First-principles data

According to MACE-MPA-0 (machine-learned potential), Ba2SiMnS6 in P-3m1 has a formation energy of -1.17 eV atom⁻¹. According to PET-OMAD-S (machine-learned potential), WCrO6 in Cmmm has a volume of 13.7 Å³ per atom. According to PBE, CaHfPd4P4 in C2/m (ε = +2% along [010], all other strain components zero) has an average DOS within approximately ±0.2 eV of the Fermi level of 0.321 states/eV per atom, an E(ε) − E(0) of 4.244 meV per atom and a uniaxial normal stress (compression negative) of 3.997 GPa. According to LDA, HfO2 in Pca2_1 (under uniaxial strain of +1% in the [100] direction) has a volume of 10.8 Å³ per atom. Measurements on unstrained HfO2 (P21/c) find a volume of 11.53 Å³/atom (diffraction). According to PBEsol, Nb2HfO6 in P42/mnm has a formation energy of -2.93 eV atom⁻¹. At the HSE03 level, Ga3PAs2 in P3m1 shows a calculated bandgap of 1.57 eV. At the PBE0@PBE level, berlinite (AlPO4) in P3_121 ((0001)-plane biaxial strain: -1.6%) shows a calculated direct gap E_g,dir of 8.554 eV. At the MACE-MPA-0 (machine-learned potential) level, Zr2InS3 in P-3m1 (pressurized to 0.5 GPa) shows a volume of 21.0 Å³ per atom. According to LDA, RuCo3NiSi10 in Cm (under uniaxial strain of +2% in the [010] direction) has an average DOS within approximately ±0.4 eV of the Fermi level of 0.368 states/eV per atom. At the r²SCAN+D3(BJ) level, W2Mo2S7Se in Pm ((001)-plane biaxial strain: -1.6%) shows a directional harmonic mean hole mass ⟨1/m_h*⟩⁻¹ of 0.807 m0, an E(ε) − E(0) of 9.036 meV per atom and an average in-plane stress (σ_xx + σ_yy)/2 (tensile > 0) of -4.942 GPa. At the LDA level, PbMgS2 in R3m (at 1.5 GPa) shows a calculated bandgap of 0.99 eV. According to r2SCAN, Cs2TlMnF6 in R-3m has a net magnetization of 0.40 Bohr magnetons per atom.